First-principles data

Task: estimate the r²SCAN result for cubic FeCoBe4 in F-43m, #216.
Answer: formation enthalpy -0.23 eV atom⁻¹

Task: estimate the LDA result for Hf(CN2)2 in P42/mnm (compare: mixture).
Answer: calculated LDA band gap 2.02 eV

Task: estimate the G₀W₀@r2SCAN result for triclinic Ca16Si3Sb2Te7 in P1, #1 (start: r²SCAN).
Answer: lowest direct E_g^QP (G0W0 from r2SCAN) 2.06 eV and minimum direct gap minus fundamental gap from G0W0 on top of r2SCAN 0.19 eV

Task: estimate the the study of adsorption in BEEF-vdW (on RPBE's structures) result for the (001) face of orthorhombic Ti2AlSi3 in Amm2, #38 (slab: large).
Answer: BEEF-vdW ensemble spread of the H* binding energy 0.08 eV

Q: What does r²SCAN give for Lu16O23 in P1?
A: The net magnetization is 0.00 μB per atom.

Q: What does r2SCAN+rVV10 give for the (100) surface of Sn2Ta2O7 in C2/c?
A: The γ_surf is 0.74 J/m².

Q: What does r2SCAN+DMFT on the frontier bands at 600 K, paramagnetic give for triclinic LiBa6CaLa6NiW6O36 in P1, #1 (bands: r2scan, kelvin: 600)?
A: The calculated electronic gap of the paramagnetic phase from dynamical mean-field theory applied to the frontier bands is 1.8 eV and the single-axis long-lived local moment of the paramagnetic phase with the frontier bands treated in DMFT is 1 Bohr magnetons.

Q: What does RPBE give for Ni2Pt7 in P-31m (remark: on (0001))?
A: The areal double-layer capacitance C_dl from DFT-RPBE is 13.8 μF/cm² and the PZC (RPBE) is 0.66 V.

Q: What does r²SCAN give for the (100) face of monoclinic RhSiAsP in P2_1, #4?
A: The γ_surf is 1.13 J/m².

Task: estimate the r2SCAN+rVV10 result for monoclinic Fe2AsP3 in Pm, #6.
Answer: volume 13.1 Å³ per atom

Q: What does LDA give for monoclinic Zr2ZnN in C2/m, #12?
A: The incompressibility is 131 GPa.

Q: What does r2SCAN+rVV10 give for the (010) face of orthorhombic B5As3S3 in Pna2_1, #33?
A: The valence band maximum below the vacuum level is 5.52 eV.

Q: What does HSE give for monoclinic Li2HfO3 (lithium hafnate) in C2/c, #15?
A: The net magnetization is 0.00 μB per atom.

Q: What does RPBE give for the (101) face of orthorhombic LaCuZn in Pnma, #62?
A: The energy of nitrogen adsorption with the revised Perdew–Burke–Ernzerhof (RPBE) functional is -1.14 eV.

Task: estimate the r²SCAN result for tetragonal Ba2La2Cu2Ti2O11 in P4/mmm, #123.
Answer: formation enthalpy -2.95 eV atom⁻¹

Q: What does r2SCAN+rVV10 give for Na3ScCl6 in P1?
A: The modulus of rigidity is 10 GPa and the Young's modulus E is 26 GPa.

Task: estimate the RPBE result for orthorhombic V48Ga15BC16 in Pmm2, #25 (compare: mixture).
Answer: V_0 (RPBE) 12.35 Å³ per atom and RPBE enthalpy of formation ΔH_f at 0 K -0.399 eV atom⁻¹

Q: What does r²SCAN give for orthorhombic ruthenium sesquisilicide?
A: The density ρ is 6.93 g/cm^3, the energy above the lowest-energy combination of other phases is -20 meV/atom and the cohesive energy E_c is 5.93 eV atom⁻¹.
Experiment gives it a density of 6.96 g/cm³ (300 K).

Task: estimate the r²SCAN result for cubic Ti2MoSi in F-43m, #216.
Answer: density ρ 6.11 g/cm^3, energy above the lowest-energy combination of other phases 268 meV/atom, cohesive energy E_c 5.23 eV atom⁻¹ and DOS at E_F 0.58 per eV per atom

Task: estimate the r2SCAN+rVV10 result for Li2MgSnSe4 in Pc.
Answer: incompressibility 34 GPa

Q: What does r²SCAN give for Bi12SiO20 in I23?
A: The volume is 15.8 Å³ per atom.
Experimentally, it has a volume of 15.63 Å³/atom (diffraction).

Task: estimate the r²SCAN result for the (010) surface of MnZrN2 in Pnma.
Answer: γ_surf 1.01 J/m²

Q: What does r²SCAN give for rhombohedral Be3B13N15 in R3m, #160?
A: The calculated band-gap energy is 2.09 eV.

Task: estimate the r2SCAN+rVV10 result for orthorhombic PbGe4O10 in Pnnm, #58.
Answer: density ρ 7.27 g/cm^3, energy above the lowest-energy combination of other phases 29 meV/atom and cohesive energy E_c 4.89 eV atom⁻¹